Calculated properties

crystal, space group, case, method, remark, result, experiment
tetragonal Na2CsBN2, No. 139, -, rev-vdW-DF2, -, volume 16.6 Å³/atom, -
cubic InRhNbLi, No. 216, -, MS-B86bl, -, hole mass (harmonic mean over directions) 0.312 m_e, -
rhombohedral BeMg3S2Se2, No. 160, -, MN15-L, -, calculated smallest direct gap 3.491 eV, -
orthorhombic CuGe2Te3, No. 44, -, PBEsol, -, volume 23.7 Å³/atom, -
Pt3Au2Cu, P-3m1, -, OFR2, -, volume 15.2 Å³/atom, -
orthorhombic BeCd3SeTe3, No. 25, with the lattice vectors of Hg3BeSeTe3, r2SCAN-L, -, calculated smallest direct gap 1.177 eV, -
cubic SnCa6Se2S6, No. 225, -, PBEsol, without LO-TO splitting, highest zone-center phonon 295 cm-1, -
Ga5AlN6, P3m1, -, HSE06, -, calculated band gap 3.46 eV, -
cubic TiAg3NaS4, No. 215, -, PBEsol, -, calculated band gap 1.42 eV, -
tetragonal Nb4Ta3Ti, No. 123, -, PET-OMat-S (machine-learned potential), -, lowest optical phonon at the zone centre (negative if imaginary) 83.48 cm⁻¹, -
K3Cu3P2, R-3m, at 2 GPa, HSE06, -, lattice constant a 5.616 Å; lattice constant c 19.71 Å; density 3.422 g/cm³; mean distance to the nearest neighbour 2.644 Å; shortest distance from K to its first shell of neighbours 3.193 Å; longest distance from K to its first shell of neighbours 3.678 Å, "K3Cu3P2 (R-3m) at ambient pressure: a = 5.72, c = 19.93 Å (diffraction)"
tetragonal Cu2AgI4, No. 82, -, OFR2, -, formation energy -0.37 eV/atom, -
triclinic GaIn3Se4I4, No. 1, -, PET-OMat-S+D3(BJ) (machine-learned potential), -, formation energy -0.65 eV/atom, -
Se2S, C2, -, MGGAC, -, calculated band gap 2.33 eV, -
tetragonal BaO2, No. 139, shear strain of +3% between the [001] and [110] directions, HSE06, -, calculated smallest direct gap 3.797 eV; energy relative to the unstrained cell 1.501 meV/atom; shear stress 1.000 GPa, -
tetragonal Ni2AuTa, No. 139, -, PBEsol, -, volume 13.6 Å³/atom, -